Simulation summary

Compound; Space group; System; Theory; Remark; Result; experiment
Ca3W2N6; I4/mmm; (001) plane strained biaxially by -2.4%; HSE06; -; volume 13.1 Å^3/atom; -
NaLiAl2Te4; I-4; -; r²SCAN+D3(BJ); -; "lowest ω_opt(Γ) (< 0 if imaginary) 43.87 cm-1; mean electronic dielectric constant ε∞ 5.348; static refractive index n(0) averaged over directions 2.312; signed birefringence (nε − nω) 0.024"; -
RbAlSe2; R-3m; -; BEEF-vdW; -; lowest ω_opt(Γ) (< 0 if imaginary) 67.55 cm-1; -
RbLiHgSe2; I-4m2; -; PBEsol; -; "elastic constant C13 14.01 GPa; elastic constant C33 37.14 GPa; elastic constant C44 9.19 GPa; ν (Hill average) 0.278; longitudinal sound velocity vl (polycrystalline) 2.710 km s⁻¹; polycrystalline transverse sound velocity 1.503 km s⁻¹"; -
ScRu2Ga; Fm-3m; -; HISS; -; "density of states N(E) averaged over approximately EF ± 0.2 eV 0.670 states/eV per atom; Fermi-surface average of vF 5.542 10⁵ m/s"; -
Co4Al3Si; P4/mmm; -; r2SCAN; -; "polycrystalline transverse sound velocity 4.329 km s⁻¹; elastic-constant Debye temperature TD 641.6 K"; -
RbRhS2; P-3m1; -; AM05; -; harmonic mean of the directional hole effective masses 1.253 m₀; -
Ti2CuAl3; Cmmm; -; r²SCAN+SOC; -; volume 15.0 Å^3/atom; -
W2Ru2CN; Pm; -; WC; -; density of states N(E) averaged over approximately EF ± 0.2 eV 0.503 states/eV per atom; -
A15 Ti3Pt; -; at 4.5 GPa; PBEsol; -; volume 15.1 Å^3/atom; Ti3Pt (Pm-3n) at ambient pressure: volume 15.91 Å³/atom (diffraction)
ZrCo2P2; I4/mmm; -; HSE12; -; "density of states N(E) averaged over approximately EF ± 0.2 eV 0.219 states/eV per atom; spin polarization near the Fermi level -21.97 %; largest single-site spin moment (m_max) 0.987 μ_B"; -
SiSSe; C2/m; -; r²SCAN+D3(BJ); -; calculated bandgap 2.52 eV; -
Si3CSn2; Imm2; (100) plane strained biaxially by +0.75%; HSE06; -; calculated bandgap 0.00 eV; -
InP; P63/mmc; at 2 GPa; r2SCAN; -; calculated bandgap 0.00 eV; InP (phase not stated) at ambient pressure: band gap 1.34 eV (ion-implanted)
MgHgZnS3; P3m1; -; PBEsol; -; lowest ω_opt(Γ) (< 0 if imaginary) 35.17 cm-1; -
GaAlBP3; P3m1; (0001) plane strained biaxially by +1.5%; rSCAN; -; volume 18.0 Å^3/atom; -
CuNi4AlP; P4/mmm; -; SevenNet-0 (machine-learned potential); -; "elastic constant C44 50.67 GPa; ν (Hill average) 0.377; longitudinal sound velocity vl (polycrystalline) 5.679 km s⁻¹; polycrystalline transverse sound velocity 2.525 km s⁻¹; elastic-constant Debye temperature TD 374.2 K"; -
Zr2AgZn6; P6/mmm; -; HSE06; doubtful: it includes the strain energy of another functional's geometry; ΔEf -0.19 eV/atom; -
VFeSb; F-43m; +1.5% strain applied along the [001] axis; PBEsol; -; "lowest ω_opt(Γ) (< 0 if imaginary) 205.6 cm-1; lattice thermal conductivity at room temperature, averaged over x, y and z 22.19 W/(m K); in-plane (⊥ c) lattice thermal conductivity at room temperature 22.48 W/(m K); κL,c(300 K) 21.62 W/(m K); average lattice thermal conductivity of the isotopically pure crystal at room temperature 22.39 W/(m K)"; "unstrained VFeSb (F-43m): thermal conductivity 13 W/(m K) (300 K); unstrained VFeSb (half-Heusler, F-43m): thermal conductivity 13 W/(m K) (298 K)"
CsCl-type RuSi; -; -; PBEsol+DMFT; -; "largest long-lived d-shell local moment in the paramagnetic state 0.040 μ_B; maximum equal-time d-shell moment 1.401 μ_B; mass enhancement m*/m 1.051"; -
Ti2Mo2N3; I4/mmm; -; vdW-DF-cx; doubtful: it includes the strain energy of another functional's geometry; ΔEf -1.45 eV/atom; -
ZnHfN2; P3m1; -; MS0; -; ΔEf -1.02 eV/atom; -
vacancy-ordered double perovskite Rb2SnBr6; Fm-3m; -; PBE0@PBE; -; calculated direct band gap 3.051 eV; -
Ba4Hf3O10; I4/mmm; -; PBEsol; -; calculated direct band gap 3.604 eV; -